Computed values

According to DFT (PBE), ordered Cd0.5Zn0.5S (P-4m2) (-1% biaxial strain in the (110) plane) has a static dielectric constant of 10.

According to r2SCAN+rVV10, Ga4O (P-43m) has a density of states within about 0.2 eV of the Fermi level of 0.552 states/eV per atom.

At the PET-MAD-S 1.6+D3(BJ) (machine-learned potential) level, CdS (cadmium(II) sulfide) (P3_221) (on the lattice of HgS) shows a shear modulus (Hill average) of 23.23 GPa, a Young's modulus (Hill average) of 59.86 GPa, an elastic constant C11 of 72.85 GPa, an elastic constant C12 of 26.98 GPa, an elastic constant C13 of 34.37 GPa and an elastic constant C33 of 92.01 GPa. As measured, unstrained CdS (hexagonal, P63mc) has a shear modulus of 15 GPa (293 K, polycrystal average from single-crystal data) and a Young's modulus of 42 GPa (polycrystal, 293 K).

According to MACE-MPA-0 (machine-learned potential), 3C-metallic silver has a shear modulus (Hill average) of 26.23 GPa, a Young's modulus (Hill average) of 71.14 GPa, an elastic constant C11 of 100.3 GPa, an elastic constant C12 of 73.50 GPa and an elastic constant C44 of 40.98 GPa. When it is measured, the shear modulus is 29 GPa (polycrystal, cast block, average over directions, torsion), the Young's modulus is 81 GPa (fcc, 293 K), the C11 is 124 GPa (A1, single crystal, 298 K, adiabatic), the C12 is 93 GPa (cubic, single crystal, 298 K, adiabatic) and the C44 is 43.7 GPa (single crystal, 293 K, isothermal).

According to PBE+D3(BJ), Ga2TeSe (P-3m1) has a shear modulus (Hill average) of 17.52 GPa, a Young's modulus (Hill average) of 43.54 GPa, an elastic constant C11 of 79.28 GPa, an elastic constant C12 of 21.30 GPa and an elastic constant C13 of 10.38 GPa.

According to DFT-LDA, ordered W0.75Mo0.25Te2 (Pm) (at 8 GPa) has a density of states within about 0.4 eV of the Fermi level of 0.315 states/eV per atom.

At the DFT (PBEsol) level, hexagonal diplatinum silicide (+1.5% uniaxial strain along [1-100]) shows a density of states within about 0.2 eV of the Fermi level of 0.197 states/eV per atom, an energy relative to the unstrained cell of 0.690 meV/atom and a uniaxial stress, positive in tension of 1.195 GPa.

At the DFT (PBE) level, CdNi3O4 (Pm-3m) (+1% uniaxial strain along [111]) shows a density of states within about 0.2 eV of the Fermi level of 0.221 states/eV per atom.

At the DFT (r2SCAN) level, ordered Cd0.25Zn0.75Te (P3m1) (+1.2% biaxial strain in the (0001) plane) shows a hole mass (harmonic mean over directions) of 0.303 m_e.

According to DFT (PBEsol), monoclinic calcium dicarbide-II has a mean electronic relative permittivity of 4.108 and a long-wavelength refractive index (mean over directions) of 2.027. Experimentally, CaC2 (I4/mmm) has a refractive index of 1.75.

According to DFT (PBEsol), ZrHfCN (P2/m) (-1.5% uniaxial strain along [001]) has a theoretical band gap of 0.0 eV.

At the MACE-MPA-0 (machine-learned potential) level, Cu2CdSnO4 (P312) (+2% biaxial strain in the (10-10) plane) shows an energy relative to the unstrained cell of 7.154 meV/atom and a mean in-plane stress, positive in tension of 3.882 GPa.

At the DFT (r2SCAN) level, Ba3HfO5 (I4/mcm) shows a volume of 19 Å³ per atom.

At the HSE06@PBE level, Sn3GeO8 (C2/m) (+1.5% biaxial strain in the (001) plane) shows a theoretical smallest direct gap of 2.504 eV.

At the WC level, CoMnP (P-62m) shows a density of states within about 0.2 eV of the Fermi level of 0.557 states/eV per atom, a spin polarisation near the Fermi level of -36.58 % and a largest spin moment on one atom of 2.676 μB.

At the TPSS level, V2TaK3O9 (P4/mmm) (remark: doubtful: it includes the strain energy of another functional's geometry) shows a formation energy of -2.3 eV per atom.

At the DFT (PBE) level, CuAu3I4 (R-3m) shows a formation energy of 0.1 eV per atom.

According to DFT (PBEsol), cubic perovskite PbSnO3 (Pm-3m) has a volume of 13 Å³ per atom. Experiment gives PbSnO3 (Fd-3m) a volume of 15.39 Å³/atom (diffraction).

At the DFT (PBEsol) level, Sr2NaSiI (P4mm) shows a lowest optical phonon at the zone centre (negative if imaginary) of 42.07 cm⁻¹.

According to DFT (PBE), kesterite copper zinc tin selenide (-1.5% uniaxial strain along [001]) has a lattice constant a of 5.802 Å, a lattice constant c of 11.35 Å, a density of 5.449 g/cm³, a mean distance to the nearest neighbour of 2.466 Å, a shortest distance from Sn to its first shell of neighbours of 2.618 Å and a longest distance from Sn to its first shell of neighbours of 2.618 Å. Measurements on Cu2ZnSnSe4 (tetragonal, I-4) find a density of 5.671 g/cm³ (single crystal, grown by Bridgman method, X-ray density). Measurements on unstrained Cu2ZnSnSe4 (tetragonal, I-4) find a = 5.693, c = 11.33 Å.

At the LAK level, FeSnSr2O6 (Fm-3m) shows a volume of 13 Å³ per atom.

According to DFT (PBE), In2Pb2O5 (Ima2) has a formation energy of -1.3 eV per atom.

According to DFT (PBEsol), CoCdO2 (Pmc2_1) has a formation energy of -0.8 eV per atom.

According to hybrid DFT (HSE06), ordered Ge0.125Si0.875 (P3m1) has a theoretical band gap of 0.9 eV.